CoIrTa10 (C2/m, No. 12) was studied in PET-OMat-S (machine-learned potential), where its atomic volume equals 17 Å³/atom.
Within N12, BaRuTe (P-6m2, No. 187) is found to have an atomic volume of 28 Å³/atom.
Within optB88-vdW, VNi2Al (Fm-3m) is found to have an average DOS within approximately ±0.2 eV of the Fermi level of 0.957 states/eV per atom and an average electron speed at the Fermi level of 2.296 10⁵ m/s.
AlMnSn (Pnma, No. 62) was studied in vdW-DF3-opt2, where its calculated bandgap energy equals 0.3 eV.
Within PBEsol, B4TiY (Pmma, No. 51) (2/2 SL) is found to have an average DOS within approximately ±0.4 eV of the Fermi level of 0.261 states/eV per atom, a GH of 184.9 GPa, an aggregate Young's modulus Y (VRH) of 427.0 GPa, a Poisson's ratio (Voigt–Reuss–Hill average) of 0.154, a longitudinal wave velocity of the polycrystalline aggregate of 9.592 km s⁻¹ and a S-wave velocity of the polycrystalline material of 6.131 km s⁻¹.
CSnTa2 (R-3m, No. 166) was studied in MACE-MPA-0 (machine-learned potential), where its formation energy from the elements equals -0.4 eV atom⁻¹.
Within PBEsol, Be2P2Sr (P-3m1, No. 164) is found to have a formation energy from the elements of -0.7 eV atom⁻¹.
ordered In0.5Ga0.5N (I-42d, No. 122) ((001) plane strained biaxially by -1%) was studied in GFN1-xTB (tight binding), where its E_strain equals 1.100 meV per atom and its average in-plane stress (tensile positive) equals -1.222 GPa.
cubic zirconium nitride (uniaxial strain ∥ [001]: -2.4%) was studied in revTPSS, where its calculated bandgap energy equals 0.0 eV. In the lab, unstrained ZrN (Fm-3m) shows a band gap of 0 eV (a metal, no gap).
Mg4AsSe2Cl (I4/mmm) was studied in MVS, where its electron effective mass m* equals 0.35 mₑ.
zinc-blende lead selenide was studied in GAM, where its atomic volume equals 43 Å³/atom. Experiment gives PbSe (Fm-3m) a volume of 28.45 Å³/atom (120 K, diffraction).
Cs2Rb2Li2BiSb (Pm) was studied in SevenNet-l3i5+D3(BJ) (machine-learned potential) (remark: doubtful: it relaxed to a cell whose proportions differ from the given one's by over 8%), where its GH equals 7.36 GPa, its aggregate Young's modulus Y (VRH) equals 19.02 GPa, its maximum zone-centre vibrational frequency of the computational cell equals 475.8 1/cm, its ΔE_mix vs. P21/m CsRbLiSb and P21/m CsRbLiBi equals 1.398 meV per atom, its Poisson's ratio (Voigt–Reuss–Hill average) equals 0.291 and its longitudinal wave velocity of the polycrystalline aggregate equals 2.493 km s⁻¹.
CsKNaSb (P-3m1, No. 164) was studied in r²SCAN, where its electron effective mass m* equals 0.18 mₑ.
Within LDA, CdGaKTe3 (P1, No. 1) (remark: doubtful: the gap is so narrow that the bands may be inverted) is found to have a hole eff. mass (directional harmonic avg.) of 0.951 mₑ.
Within PET-OMat-S (machine-learned potential), ordered Sn0.25Si0.25Ge0.5 (Pmm2, No. 25) is found to have an atomic volume of 26 Å³/atom.
Within PBEsol, ordered Fe3Al0.5Ga0.5Si2 (I4/mmm, No. 139) (uniaxial strain ∥ [001]: +1.5%) is found to have an average DOS within approximately ±0.4 eV of the Fermi level of 0.645 states/eV per atom, an E_strain of 2.123 meV per atom and a uniaxial stress (+ tensile, − compressive) of 4.299 GPa.